NiZn2Si (space group I-4m2), on the lattice of NiCu2Si / DFT (PBEsol) / net magnetization: 0.00 μB/atom
AlCoIrNi (space group Pmmm) / DFT (PBEsol) / enthalpy of formation: -0.33 eV per atom
Ta2AlScO8 (space group P2/m) / DFT (r2SCAN) (remark: doubtful) / average electron effective mass: 0.97 m_e
NiAs-type CuSn, [0001], [11-20] shear strain component = +4.5% / DFT (r2SCAN) / softest optical mode frequency at q = 0 (negative if unstable): 95.59 cm⁻¹
Cu2LiAu (space group P4/mmm) / HISS / computed E_gap: 0.00 eV
AgNCO (space group P21/m), biaxial ε_∥ = +2%, (001) plane / rVV10 / ΔE vs. the undeformed cell: 0.865 meV atom⁻¹ / direction-averaged in-plane stress σ_ip (positive for tension): 0.443 GPa
LiYSSe (space group R3m) / TPSS / harmonic average of the effective mass of holes over crystal directions: 0.820 m_e
L12 Co3Ta (space group Pm-3m), biaxial ε_∥ = +1.5%, (001) plane / hybrid DFT (HSE06) / volume per atom: 11.7 Å^3/atom; vs observed: unstrained Co3Ta (Pm-3m): volume 12.36 Å³/atom (diffraction)
GaAl3Nb4Zr4 (space group Amm2) / HSE12s / volume per atom: 19.2 Å^3/atom
ZnPdLa2O6 (space group R-3) / DFT (PBEsol) / elastic stiffness coefficient c13: 118.0 GPa / elastic stiffness coefficient c33: 236.3 GPa / elastic stiffness coefficient c44: 45.39 GPa / Voigt-Reuss-Hill Poisson ratio ν_VRH: 0.362 / polycrystalline longitudinal sound velocity: 5.603 km/s / v_t (polycrystal): 2.607 km/s
AgTeO (space group P1), -1% biaxial strain in the (001) plane / DFT (r2SCAN) / softest optical mode frequency at q = 0 (negative if unstable): 31.59 cm⁻¹ / mean high-frequency relative permittivity: 8.379 / zero-frequency electronic refractive index (directional average): 2.895
Al3CuNbTa (space group R3m) / hybrid DFT (HSE06) / volume per atom: 15.0 Å^3/atom
In3Al2LaTe6 (space group Cm) / optB86b-vdW (remark: doubtful: it includes the strain energy of another functional's geometry) / enthalpy of formation: -0.51 eV per atom
ZnNiRuTa (space group F-43m) / DFT (PBEsol) / volume per atom: 13.7 Å^3/atom
Al4Pd2Zn (space group Cmmm) / DFT (r2SCAN) / room-temperature resistivity: 11.1 μΩ cm
Ga6InAs7 (space group I-4m2) / PET-MAD-S 1.6 (machine-learned potential) / arithmetic mean of the Voigt and Reuss shear moduli: 37.79 GPa / aggregate Young's modulus Y (VRH): 94.05 GPa / elastic stiffness coefficient c11: 118.3 GPa / elastic stiffness coefficient c12: 20.94 GPa / elastic stiffness coefficient c13: 43.95 GPa / elastic stiffness coefficient c33: 97.28 GPa